Computed values

Pd$_3$As$_5$Br$_{21}$ [P-1]
functional: r²SCAN+rVV10
cell volume per atom: 31.0 Å^3/atom

Li$_2$SiAs$_2$ [Pna2$_1$]
functional: DFT (r2SCAN)
magnetic moment per atom: 0.00 μ_B/atom

OsMoBr6 [Pmm2]
functional: r²SCAN+U+rVV10
enthalpy of formation: -0.49 eV per atom

AuMoO$_2$F$_4$ [P-1]
functional: DFT (r2SCAN)
maximum magnetic moment on an individual atom: 0.46 μB
magnetisation μ$_{0M}$: 0.00 T
min(E$_{non}$-FM) − E$_{FM}$: -50 meV per magnetic atom

Co$_8$Ni$_3$Cu$_3$ [P4/mmm]
functional: DFT (r2SCAN)
enthalpy of formation: 0.01 eV per atom

CsLuS$_2$ [I-42d]
functional: hybrid DFT (HSE06)
cell volume per atom: 36.9 Å^3/atom

K$_2$PtC$_2$ [P-3m1]
functional: r²SCAN+rVV10
cell volume per atom: 23.2 Å^3/atom

Sm7Hg6Si2 [Cmmm]
functional: DFT (r2SCAN)
remark: 4f moments left out; the magnetic order is undecided
maximum magnetic moment on an individual atom: 0.16 μB
magnetisation μ$_{0M}$: 0.03 T
absolute spin polarisation at the Fermi level: 23 %
min(E$_{non}$-FM) − E$_{FM}$: 0.0 meV per magnetic atom

Rb$_2$CuRhI$_6$ [Fm-3m]
functional: hybrid DFT (HSE06)
calculated smallest direct band-gap energy E$_g$,dir: 0.39 eV

SbSBr [Pnma]
functional: r²SCAN+rVV10
magnetic moment per atom: 0.00 μ_B/atom

Ag$_2$PSe$_3$ [P312]
functional: r²SCAN+D4
enthalpy of formation: -0.13 eV per atom

AuCdAl [P4/nmm]
functional: DFT (r2SCAN)
cell volume per atom: 20.4 Å^3/atom

NaAgO2 [C2/m]
functional: r²SCAN+rVV10
crystallographic density D$_x$: 5.36 g/cm3
energy relative to the most stable decomposition products: 28 meV atom⁻¹
cohesion energy: 3.32 eV per atom

Co$_3$Be$_4$As [R-3m], spin-unpolarized
functional: DFT (r2SCAN)
enthalpy of formation: -0.07 eV per atom

MnI2 [Ibam]
functional: HSE06+D3
calculated smallest direct band-gap energy E$_g$,dir: 4.10 eV
crystallographic density D$_x$: 4.61 g/cm3
measured: MnI2 (P-3m1): band gap = 4.4 eV (film, 1 layer, scanning tunnelling microscopy and spectroscopy); MnI2 (hexagonal, P-3m1): density = 5.04 g/cm³ (298 K)

CsAgBrCl2 [I4/mmm]
functional: HSEsol
cell volume per atom: 29.5 Å^3/atom

IrSeBr [F-43m]
functional: r²SCAN+D4
magnetic moment per atom: 0.00 μ_B/atom

CsRuO4 [Pnma]
functional: DFT (r2SCAN)
enthalpy of formation: -1.24 eV per atom

Li$_2$BeSiO$_4$ [I-42m]
functional: DFT (r2SCAN)
enthalpy of formation: -2.75 eV per atom

BaNiF$_6$ [R-3m]
functional: DFT (r2SCAN)
cell volume per atom: 13.5 Å^3/atom

LaTiO$_2$N [P2$_1$2$_1$2$_1$]
functional: HSE06+D3
enthalpy of formation: -2.95 eV per atom

CaFe$_4$O$_6$ [Cmcm]
functional: r²SCAN+U
remark: the magnetic order is undecided
magnetic moment per atom: 0.00 μ_B/atom

C$_3$HN$_2$Br$_2$ [P-1], spin-unpolarized
functional: r²SCAN+D4
crystallographic density D$_x$: 2.59 g/cm3

perovskite SmCrO$_3$
functional: DFT-PBE
cell volume per atom: 11.5 Å^3/atom
measured: SmCrO3 (Pm-3m): volume = 11.50 Å³/atom (diffraction)